DFT results

Cs6Sn2BiSb5 (P1); PET-MAD-S 1.6 (machine-learned potential); modulus of rigidity (Hill average): 9.34 GPa; Hill Young's modulus EH: 23.56 GPa; highest Gamma-point phonon wavenumber of the calculated cell: 159.5 cm⁻¹; enthalpy of mixing ΔH_mix from the Cm end members Cs3SnSb3 and Cs3SnBi3: -4.399 meV per atom; ν (Hill average): 0.262; longitudinal wave speed cL in a polycrystal: 2.451 km s⁻¹
tetragonal GaPtNb6(100) slab (I4/mmm), film thickness 11.9 Å; r2SCAN+SOC; E_vac − EF: 4.61 eV
Ta5VSn2 (P-4m2), Sb substituting for Sn, 1 in 8; HSE; density of states N(E) averaged over approximately EF ± 0.4 eV: 0.778 states/eV per atom
GaSF, neutral Ga-site vacancy (V_Ga) in a sheet, supercell size: 48 atoms; r²SCAN (remark: doubtful); ionisation energy: 7.15 eV
ScTlGeBr6 (P312), (11-20) surface, 14.0 Å film; r²SCAN; ionisation energy: 6.67 eV
rhombohedral Zn3CdBe3S7 (R3m), neutral Li in an interstitial position (Li_i), supercell size: 42 atoms; GGA-PBEsol (remark: doubtful); net magnetic moment of the simulation cell (spin only): 0.245 μ_B; maximum local spin moment: 0.015 μ_B
tetragonal CdRb2F4(001) slab (I4/mmm), film thickness 6.9 Å; HSE; theoretical minimum direct band gap: 6.645 eV
tetragonal Na2FrSbS4(100) slab (I-42m), film thickness 11.0 Å; HSE; surface energy γ: 0.22 J/m²
tetragonal Ir4YGe6(100) slab (I-42m), film thickness 9.9 Å; r²SCAN; average nearest-neighbor distance ⟨dNN⟩: 2.476 Å; extent of the slab's atomic coordinates along the surface normal: 8.909 Å; shortest interatomic distance d_min: 2.367 Å
orthorhombic NpNaCO5 (Pmn21), neutral O-site vacancy (V_O) (site 1 of 4), supercell size: 32 atoms; r²SCAN; theoretical highest occupied to lowest unoccupied eigenvalue gap: 1.649 eV
triclinic Sn2SSe3 (P-1), nanosheet, layer count 1; rev-vdW-DF2; ionisation energy: 6.27 eV
orthorhombic NdScO3 (neodymium scandium oxide) (Pnma); r2SCAN-L; maximum local spin moment: 2.773 μ_B [expt.: ordered moment = 2.07 μB (for Nd, 0.5 K, powder neutron diffraction)]
orthorhombic Hg3CdSTe3 (Amm2); r²SCAN; compression modulus: 43 GPa
rhombohedral IrCa2Si (R3m), neutral Ir-site vacancy (V_Ir), pure-element reservoirs, 28-atom supercell; HSE (remark: doubtful: it includes the strain energy of another functional's geometry); defect formation energy: 2.28 eV
triclinic SnLa3O3 (P-1), O-site S (S_O) (site 3 of 3), 1 in every 12 substituted; HSE (remark: doubtful); density of states N(E) averaged over approximately EF ± 0.4 eV: 0.161 states/eV per atom
hexagonal Sn2Al3RhSc3(10-10) slab (P-62m), film thickness 18.0 Å; r²SCAN; average nearest-neighbor distance ⟨dNN⟩: 2.688 Å; extent of the slab's atomic coordinates along the surface normal: 16.47 Å; shortest interatomic distance d_min: 2.544 Å
cubic CrSbSe(001) slab (P213), film thickness 6.3 Å; r²SCAN; average nearest-neighbor distance ⟨dNN⟩: 2.536 Å; extent of the slab's atomic coordinates along the surface normal: 4.203 Å; shortest interatomic distance d_min: 2.462 Å
orthorhombic Fe2SrOSe2 (Pmmn), Se-site P (P_Se), 1 in every 8 substituted; BEEF-vdW (remark: not the ground state; doubtful: the moment doesn't fit the electron count, so bands are partly filled on this k-mesh); theoretical highest occupied to lowest unoccupied eigenvalue gap: 0.000 eV
tetragonal InIr4Y5 (P4/mmm); PET-OMAD-S (machine-learned potential); compression modulus: 100 GPa
orthorhombic Pd2Ta (Immm); PET-MAD-S 1.6 (machine-learned potential); ΔEf: -0.45 eV per atom
orthorhombic Fe2C (diiron carbide) (Pbcm), (010) surface, film thickness 4.9 Å; r²SCAN; surface energy γ: 2.80 J/m²
RuTaZr, (110) surface slab, ca. 11 Å thick, outermost ruthenium exchanged for rhodium; r²SCAN; E_vac − EF: 4.05 eV
trigonal In2Zn2YLa(11-20) slab (P-3m1), film thickness 7.0 Å; PET-MAD-S 1.6 (machine-learned potential); surface energy γ: 1.21 J/m²
orthorhombic dibarium silicate (Pnma); GGA-PBEsol; theoretical maximum bandgap in the neighbourhood of the Fermi energy: 4.888 eV; theoretical highest occupied to lowest unoccupied eigenvalue gap: 4.888 eV